Compound & Symmetry & System & expt. & Method & Remark & V/N [Å3/atom] \\
\hline
WMo3S8 & Pmm2 & - & - & GFN1-xTB (tight binding) & doubtful: it relaxed to a cell whose proportions differ from the given one's by over 8% & 17.6 \\
monoclinic KAgH$_2$O$_2$ & Pm & - & - & DFT (PBEsol) & - & 13.1 \\
CuAu-ordered Ga$_{0.5}$Al$_{0.5}$N & P$\bar{4}$m2 & - & - & DFT (PBE) & - & 11.2 \\
monoclinic hafnium chloride (HfCl$_4$) & P2/c & - & volume = 27.35 Å³/atom (diffraction) & PBE+D3(BJ) & - & 27.3 \\
tetragonal ordered In$_{0.75}$Ga$_{0.25}$S & I$\bar{4}$2m & - & - & PET-MAD-S 1.6 (machine-learned potential) & - & 24.6 \\
monoclinic SiO$_2$ & C2/c & - & volume = 17.22 Å³/atom (diffraction) & DFT-LDA & doubtful: it relaxed to a cell whose proportions differ from the given one's by over 8% & 12.2 \\
defect chalcopyrite CdGa$_2$Se$_4$ & I$\bar{4}$ & - & volume = 25.28 Å³/atom (diffraction) & DFT (PBE) & - & 27.0 \\
cubic W & Fm$\bar{3}$m & - & W (Im-3m): volume = 15.85 Å³/atom (298 K, diffraction) & rSCAN & - & 16.2 \\
rhombohedral Fe$_2$MnNi intermetallic & R$\bar{3}$m & - & - & DFT (PBEsol) & doubtful & 10.3 \\
chalcopyrite AgAlS$_2$ & I$\bar{4}$2d & - & volume = 20.80 Å³/atom (diffraction) & SevenNet-0 (machine-learned potential) & - & 21.8 \\
SnSi3C2Ge2 & P3m1 & +2% biaxial strain in the (0001) plane & - & GFN1-xTB (tight binding) & - & 18.0 \\
CuAu-I Ga$_{0.5}$Al$_{0.5}$As & - & -1.5% strain applied along the [100] axis & - & MACE-MPA-0 (machine-learned potential) & - & 23.4 \\
monoclinic Pt$_3$Zn$_3$Sn$_2$ intermetallic & Pm & -0.8% strain applied along the [010] axis & - & SevenNet-0 (machine-learned potential) & - & 19.0 \\
tetragonal tungsten rhenium oxide (W$_2$ReO$_9$) & P4/mmm & - & - & DFT (PBEsol) & - & 13.7 \\
trigonal titanium tantalum niobium carbide (TiTaNbC$_3$) & P3m1 & - & - & SevenNet-0 (machine-learned potential) & - & 11.0 \\
rhombohedral ordered Hf$_{0.5}$Zr$_{0.5}$C & R$\bar{3}$m & (0001) biaxial strain, ε = -2.4% & - & DFT (PBEsol) & - & 12.0 \\